Simulation summary

Calculations on AlB3P4 in R3m with r2SCAN yield a volume of 13.7 Å³ per atom. Calculations on SrLaYAg in P4mm with PET-OMat-S (machine-learned potential) yield an elastic constant C44 of 18.84 GPa, a Poisson's ratio (Hill average) of 0.283, a longitudinal speed of sound in a polycrystal of 2.835 km/s, a transverse speed of sound in a polycrystal of 1.559 km/s and an elastic Debye temperature of 160.3 K. Calculations on ZnO (zinc oxide) in F-43m ([001], [110] shear strain component = +1.12%) with HSE12 yield a calculated band gap of 2.86 eV. Experimentally, unstrained ZnO (zinc blende, F-43m) has a band gap of 3.27 eV. Calculations on intermetallic Zn4Pt2InAl in P-6m2 with r2SCAN yield a density of states within about 0.2 eV of the Fermi level of 0.230 states/eV per atom. With LDA (VWN), we obtain for Hf3Sc2Zn in P4/mmm a density of states within about 0.2 eV of the Fermi level of 1.189 states/eV per atom. Calculations on FrTl2NbSe2S2 in Fmm2 with r2SCAN yield a calculated band gap of 2.12 eV. With HSE06, we obtain for Sr6ZrO8 (strontium zirconium oxide) in Fm-3m a calculated smallest direct gap of 5.315 eV. Calculations on Hg5MgSe2Te4 in P3m1 with r2SCAN yield a formation energy of -0.35 eV per atom. With r²SCAN+rVV10, we obtain for Tl2Pb2S3 (thallium lead sulfide) in C2/m ((001) in-plane biaxial strain of -2%) an energy relative to the unstrained cell of 5.041 meV/atom and a mean in-plane stress, positive in tension of -1.469 GPa. With r²SCAN+rVV10, we obtain for Zr3S4Se2 in P3m1 a lowest optical phonon at the zone centre (negative if imaginary) of 22.76 cm⁻¹. Calculations on KNa3N4Cl2 in Cm with PET-MAD-S 1.6 (machine-learned potential) yield a volume of 18.4 Å³ per atom. Calculations on Cu3AgCl4 (copper silver chloride) in I-42m ((001) in-plane biaxial strain of -0.8%) with PBEsol yield an energy relative to the unstrained cell of 0.201 meV/atom and a mean in-plane stress, positive in tension of -0.201 GPa. Calculations on RbCdIrBr5Cl in P1 with TM (remark: doubtful) yield a hole mass (harmonic mean over directions) of 2.417 m_e. With HSE06, we obtain for intermetallic Ta3Nb3Ru2 in I4mm a formation energy of -0.33 eV per atom. With r2SCAN, we obtain for ilmenite-type ZnGeO3 in R-3 ((11-20) in-plane biaxial strain of +1.5%) a lattice constant c of 14.06 Å, a density of 6.145 g/cm³, a mean distance to the nearest neighbour of 1.898 Å, a shortest distance from O to its first shell of neighbours of 1.865 Å, a longest distance from O to its first shell of neighbours of 2.017 Å and a strain normal to the (11-20) plane of -1.045 %. As measured, ZnGeO3 (ilmenite type, high-pressure phase, R-3) has a = 4.957, c = 13.86 Å. With optB88-vdW, we obtain for NaLiNb2S4 (sodium lithium niobium sulfide) in P-3m1 a lowest optical phonon at the zone centre (negative if imaginary) of 59.78 cm⁻¹. Calculations on LiO (lithium oxide) in P42/mmc with r2SCAN yield a volume of 10.3 Å³ per atom. Experiment gives LiO (P63/mmc) a volume of 8.47 Å³/atom (diffraction). With PBEsol+DMFT, we obtain for Ni2Ga2Si (nickel gallium silicide) in P-3m1 a largest lasting moment of a d shell in the paramagnet of 0.021 μB, a largest instantaneous moment of a d shell of 0.964 μB and a mass enhancement of the quasiparticles of 1.098. Calculations on Ag3TaSSe3 in R3m (-0.75% biaxial strain in the (0001) plane) with PET-OMat-S (machine-learned potential) yield a volume of 30.0 Å³ per atom. With r2SCAN, we obtain for Ba2Y2AsP in Imma (in the Ba2Sc2AsP lattice) a lowest optical phonon at the zone centre (negative if imaginary) of -74.77 cm⁻¹. Calculations on ScZn2SbS6 in R3 with PBEsol yield a formation energy of -0.71 eV per atom. Calculations on Zn3STe2 in Imm2 with HISS yield a volume of 25.2 Å³ per atom. With PBEsol, we obtain for NiPt3Co4 in C222 a lowest optical phonon at the zone centre (negative if imaginary) of 80.23 cm⁻¹. Calculations on intermetallic V6MoRh in Cmmm with r²SCAN-L yield a formation energy of -0.20 eV per atom.